Simulation summary

Task: estimate the r²SCAN result for Cu$_{4}$Ag$_{2}$PdIn$_{3}$Sn$_{2}$ (#6).
Answer: D$_{calc}$ 8.250 g/cc, average nearest-neighbour interatomic distance 2.588 Å, lattice parameter a 7.587 Å, unit cell dimension b 4.389 Å, cell length c 14.21 Å and conventional-cell β 99.72 degrees

Q: What does HSE06 give for a ThSe(110) slab (#221) (15.3 Å film)?
A: The vacuum work function is 2.16 eV.

Task: estimate the PET-OMAD-S (machine-learned potential) result for a MgCdS$_{2}$(010) slab (#33) (8.1 Å film).
Answer: surface energy σ 0.47 J/m²

Q: What does LDA give for a substitutional O impurity at the Cl site in Cs$_{2}$SeF$_{4}$Cl$_{2}$ (#87) (1 in 8)?
A: The total spin magnetic moment of the cell is 1 μ_B and the max. atomic spin moment m$_{s}$ is 0.359 μ_B.

Task: estimate the HSE06 result for a neutral Pt vacancy (next to 4 Pt and 8 V) in V$_{3}$Pt$_{4}$Ni (#47) (32-atom cell).
Answer: electronic density of states near the Fermi level (within about 0.4 eV) 0.673 states/eV per atom

Task: estimate the SevenNet-l3i5+D3(BJ) (machine-learned potential) result for a substitutional Na impurity at the Li site (3-fold site) in Li$_{2}$TiTeO$_{6}$ (#146) (1 in 8).
Answer: substitutional energy 0.82 eV

Task: estimate the r2SCAN+D3(BJ) result for a substitutional S impurity at the O site (3-fold site) in Zn$_{2}$WO$_{4}$ (#15) (1 in 16).
Answer: substitutional energy 3.38 eV

Task: estimate the r²SCAN result for a substitutional H impurity at the O site (next to 1 Sn and 2 Ti) in Sn$_{2}$TiO$_{4}$ (#135) (1 in 16).
Answer: theoretical largest gap near E$_{F}$ 0.716 eV and theoretical highest occupied to lowest unoccupied eigenvalue gap 0.278 eV
When Sn2TiO4 (P42/mbc) is measured, the optical gap is 1.5 eV (roughly, the onset of the photovoltage, at an unstated temperature, by surface photovoltage spectroscopy, on a powder).

Q: What does r2SCAN+D3(BJ)-ATM give for Pd$_{2}$SiGe$_{5}$P$_{4}$ (#1)?
A: The cell volume per atom is 18.2 Å³ per atom.

Task: estimate the r2SCAN-L result for CsCl-type CoSi (#221).
Answer: electronic density of states near the Fermi level (within about 0.4 eV) 0.588 states/eV per atom, spin polarization P close to the Fermi level -57.81 % and max. atomic spin moment m$_{s}$ 0.739 μ_B

Q: What does GGA-PBEsol give for a SrAuAs(11$\bar{2}$0) slab (#187) (8.8 Å film)?
A: The surface energy σ is 0.85 J/m².

Task: estimate the vdW-DF-C09 result for the (001) surface of ZnVO3 (P-1) (19.9 Å film).
Answer: net magnetic moment μ 0.20 Bohr magnetons per atom